First-principles data

Y4Ru3Cl2 in I4/mmm was studied in r²SCAN+rVV10, where its calculated band gap Eg equals 0.0 eV.

Within r2SCAN, Na3(SeO3)F in R3m is found to have a formation energy per atom of -1.8 eV per atom.

Ga6S7 in P3m1, no. 156 was studied in HSE06, where its formation energy per atom equals -0.7 eV per atom.

Within r2SCAN, CdGa2I2Br6 in P-3, no. 147 is found to have a volumetric mass density of 3.39 g/cm³, an energy relative to competing phases of 35 meV per atom and an E_coh of 2.42 eV per atom.

Within HSE06, NaCuS in Cmcm, no. 63 is found to have a calculated band gap Eg of 2.7 eV.

Within PBEsol, Zr3ZnC in Pm-3m, no. 221 is found to have a net magnetization of 0.0 μB/atom.

Within r²SCAN+rVV10, La4CTe4 in P-43m is found to have a calculated band gap Eg of 0.0 eV.

Within r2SCAN, Ca5AuGa2 in I4/mcm, no. 140 is found to have an atomic volume of 29 Å³/atom.

K2TlAlTe4 in I-42m, no. 121 was studied in PBEsol, where its optical dielectric constant equals 8.99, its frequency of the softest optical mode at the Brillouin-zone center equals 39 cm^-1, its wavenumber of the highest vibrational mode at the Brillouin zone center with TO–LO splitting equals 307 cm^-1, its mean Born effective charge Z* of thallium equals 3.05 e and its highest principal index of refraction equals 3.38.

LaPdCuSi2 in I-4m2, no. 119 was studied in PBEsol, where its resistivity of a square wire of width 8 nm at 300 K equals 18.6 μΩ·cm.

Within r2SCAN, ScCuSn in P6_3mc, no. 186 is found to have a lowest principal value of ρe-ph at 300 K from the r2SCAN functional of 16.57 μΩ·cm, a r2SCAN electrical resistivity anisotropy ratio (max/min) of 2.92, a ρph(77 K) from Ziman's formula with r2SCAN of 3.09 μΩ·cm, a phonon-limited (1/ρ)(dρ/dT) at T = 300 K from r2SCAN of 0.366 % per K, a τ_Drude (300 K, r2SCAN) of 58.8 fs and a r2SCAN plasma frequency of 1.98 eV.

Cs3Pt2Ge2Cl in Cmcm was studied in a learned potential, on a structure that the potential relaxed and DFT didn't, where its V_MLIP (MLIP-relaxed geometry, not DFT-relaxed) equals 34.65 Å³/atom, its MLFF formation energy E_form of the MLFF-optimised structure without DFT re-optimisation equals -0.776 eV per atom and its machine-learned force field energy above the hull of competing phases (MLFF-optimised geometry, not optimised by DFT) equals 45 meV per atom.

LiMgBN2 in I-4m2 was studied in HSE06, where its calculated minimum direct band gap equals 4.69 eV.

Within r²SCAN, of the electrons alone, at long wavelengths, ScTeCl in C2/m is found to have an optical birefringence of 0.648 and an index of refraction of 2.451.

LaPtP in P6_3/mmc, no. 194 (wavelength: 633, thickness: 10) was studied in r2SCAN, where its lowest plasma energy ħω_p over all polarisations equals 1.81 eV, its reflectance R at λ = 633 nm equals 36 %, its Q_LSP (−ε′/ε″) at 633 nm equals 0.00, its lightness index L* equals 67, its CIE a* equals -2 and its yellowness (b*) equals 1.

As measured, Bi2Te2Se (R-3m) has a formation enthalpy of -101.6 kJ/mol (powder, 298 K, EMF of concentration cells). tetradymite-type Bi2Te2Se in R-3m, no. 166 was studied in rev-vdW-DF2, where its formation energy per atom equals -0.3 eV per atom.

V3O6(PO4) in P-4, no. 81 was studied in r²SCAN+rVV10, where its formation energy per atom equals -2.5 eV per atom.

Cd2SiO4 in I-42m was studied in r2SCAN, where its atomic volume equals 15 Å³/atom.

cuprostibite (Cu2Sb) was studied in r²SCAN, from the optical spectrum, where its Drude plasma frequency equals 6.53 eV.

CsAlSi in P6_3/mmc, no. 194 was studied in r²SCAN+rVV10, where its formation energy per atom equals -0.1 eV per atom.

Within r2SCAN, Ta2N3 in R-3c is found to have a volumetric mass density of 11.67 g/cm³, an E_coh of 7.24 eV per atom and a N(EF) of 0.389 per eV per atom.

Within r2SCAN, Sc3FeC4 in Immm is found to have a volumetric mass density of 4.41 g/cm³ and a N(EF) of 0.40 per eV per atom.

Within r2SCAN, LiHg2In2 in Immm is found to have a formation energy per atom of -0.2 eV per atom.

Within HSE06, CaBi2Br2 in P-3m1, no. 164 is found to have a calculated minimum direct band gap of 1.00 eV.